First-principles data

compound	symmetry	system	functional	result	observed
CoSn2	I4/mcm	-0.8% biaxial strain in the (100) plane	SevenNet-l3i5 (machine-learned potential)	strain energy per atom 0.901 meV atom⁻¹; mean in-plane stress (negative in compression) -0.994 GPa	-
Ga₄AlBAs₆	P3m1, #156	-	PET-OMat-S (machine-learned potential)	softest optical mode frequency at q = 0 (negative if unstable) 38.98 cm^-1	-
P (elemental phosphorus)	Pa-3, #205	-	HSE06+D3(BJ)	theoretical bandgap energy 2.44 eV	P (black phosphorus (orthorhombic), Cmce): band gap = 0.33 eV (4.4 K, scanning tunneling spectroscopy)
Ni2Se3S	C2/m	-	r2SCAN+D3(BJ)	d_min(Ni–first shell) 2.244 Å; longest Ni bond length in the first coordination shell 2.392 Å	-
MgInAlTe₄	I-4, #82	-	DFT (LDA)	second-order elastic constant C13 26.96 GPa; second-order elastic constant C33 48.49 GPa; second-order elastic constant C44 23.39 GPa; Poisson's ratio (Hill) 0.287; longitudinal sound speed in the polycrystalline material 3.336 km s⁻¹; isotropic aggregate V_S 1.825 km s⁻¹	-
Fe5Sn7	I4mm	-	MS-PBEl	total magnetic moment per atom 0.96 μB/atom	-
AgIn₅	I4/mcm, #140	under 2 GPa pressure	SevenNet-l3i5 (machine-learned potential)	atomic volume 24.9 Å3/atom	-
C14 TaCo₂	-	+2.4% equibiaxial strain in (10-10)	EAM (force field)	atomic volume 13.3 Å3/atom	unstrained TaCo2 (Fd-3m): volume = 12.59 Å³/atom (diffraction)